{"formula": "NdRu3B2", "sg": "P6/mmm", "xc": "r2SCAN meta-GGA", "volume [Å³ per atom]": 13.4, "expt.": "volume = 13.32 Å³/atom (diffraction)"}